| crystal | space group | system | experiment | method | remark | volume per atom [Å³ per atom] |
|---|---|---|---|---|---|---|
| IrPtSi<sub>2</sub> | Pmn2<sub>1</sub> | - | - | MACE-MPA-0 (machine-learned potential) | - | 14.9 |
| VCl<sub>2</sub> | C2/m | +0.75% biaxial strain in the (001) plane | - | PET-OMat-S+D3(BJ) (machine-learned potential) | doubtful: it relaxed to a cell whose proportions differ from the given one's by over 8% | 20.9 |
| Ba<sub>3</sub>Si<sub>6</sub>N<sub>4</sub>O<sub>9</sub> | P3 | -3% biaxial strain in the (0001) plane | - | DFT (PBEsol) | - | 13.7 |
| Zn7S6Se | Imm2 | -0.5% biaxial strain in the (001) plane | - | DFT (LDA) | - | 18.9 |
| EuZnAlP2 | P21/m | +2.25% uniaxial strain along [010] | - | DFT (PBE) | - | 20.0 |
| TeO<sub>2</sub> | P4<sub>3</sub>2<sub>1</sub>2 | +0.8% biaxial strain in the (001) plane | unstrained TeO2 (P41212): volume 14.66 Å³/atom (diffraction) | DFT (PBE) | - | 16.0 |
| Pt<sub>3</sub>Pd | Cmmm | - | - | CHGNet 0.3.0 (machine-learned potential) | - | 15.6 |
| Mo<sub>2</sub>S<sub>3</sub>Se | P-3m1 | +2% biaxial strain in the (0001) plane | - | MACE-MPA-0+D3(BJ) (machine-learned potential) | - | 18.9 |
| V<sub>2</sub>Al | P4<sub>2</sub>/mnm | -2.4% biaxial strain in the (001) plane | - | DFT (PBE) | - | 13.6 |
| 4H-SiC | - | started as P63mc | SiC (R3m): volume 10.34 Å³/atom (diffraction) | DFT (PBE) | - | 10.5 |
| MoReSe<sub>4</sub> | P-6m2 | - | - | DFT (LDA) | - | 19.5 |
| Cu | - | - | volume 11.79 Å³/atom (293 K, diffraction) | DFT (PBEsol) | - | 11.2 |
| TiCuAl<sub>2</sub> | Imm2 | +3% uniaxial strain along [010] | - | EAM (force field) | doubtful: it relaxed to a cell whose proportions differ from the given one's by over 8% | 16.3 |
| NaCl-type TmN | - | - | volume 13.90 Å³/atom (diffraction) | MACE-MPA-0 (machine-learned potential) | - | 13.9 |
| MgCu<sub>2</sub> Laves phase | - | - | volume 14.42 Å³/atom (diffraction) | DFT (PBEsol) | - | 13.9 |
| NiZnInBi | P3m1 | +0.5% biaxial strain in the (0001) plane | - | DFT (PBEsol) | - | 20.0 |
| marcasite-type RuP<sub>2</sub> | - | - | volume 14.42 Å³/atom (diffraction) | PET-OMAD-S (machine-learned potential) | - | 14.3 |
| Sr₂TiMoO₆ | #87 | - | - | DFT (PBEsol) | - | 12.0 |
| Sn2Pb3Si3 | R3m | - | - | DFT (PBEsol) | - | 27.6 |
| CuPt-ordered In<sub>2</sub>PAs | R3m | - | - | MACE-MPA-0 (machine-learned potential) | - | 28.1 |
| Cd<sub>4</sub>Hg<sub>2</sub>SSe<sub>5</sub> | P3m1 | - | - | Stillinger-Weber (force field) | - | 27.3 |
| Ga<sub>2</sub>AlAsSb<sub>2</sub> | Imm2 | - | - | DFT (PBE) | - | 27.8 |
| Ru<sub>3</sub>NiRh<sub>2</sub>Al<sub>6</sub> | Cmmm | - | - | PET-OMat-S (machine-learned potential) | - | 13.3 |
| corundum-type In<sub>2</sub>O<sub>3</sub> | - | - | volume 12.61 Å³/atom (diffraction) | MS2 | - | 12.8 |
| Hg<sub>2</sub>SSe | P3m1 | - | - | Stillinger-Weber (force field) | - | 26.6 |
| SnPbSeTe | P4/mmm | +3% uniaxial strain along [001] | - | DFT (PBE) | - | 32.7 |
| Mg<sub>2</sub>ScV | Pmmm | no spin | - | DFT (PBE) | - | 19.9 |
| TiVCo<sub>2</sub>Si<sub>2</sub> | Pmn2<sub>1</sub> | +0.75% biaxial strain in the (001) plane | - | DFT (r2SCAN) | - | 12.4 |
| PtSn<sub>3</sub>P<sub>2</sub> | P1 | -1.6% biaxial strain in the (001) plane | - | DFT (PBEsol) | - | 22.2 |
| NiSbTe<sub>4</sub> | P2/m | -0.8% uniaxial strain along [100] | - | DFT (LDA) | - | 25.9 |
| Fe7Co | P2/m | -3% uniaxial strain along [010] | - | MACE-MPA-0 (machine-learned potential) | - | 11.7 |
| InAsF<sub>4</sub> | Cmmm | - | - | PET-MAD-S 1.6 (machine-learned potential) | - | 18.5 |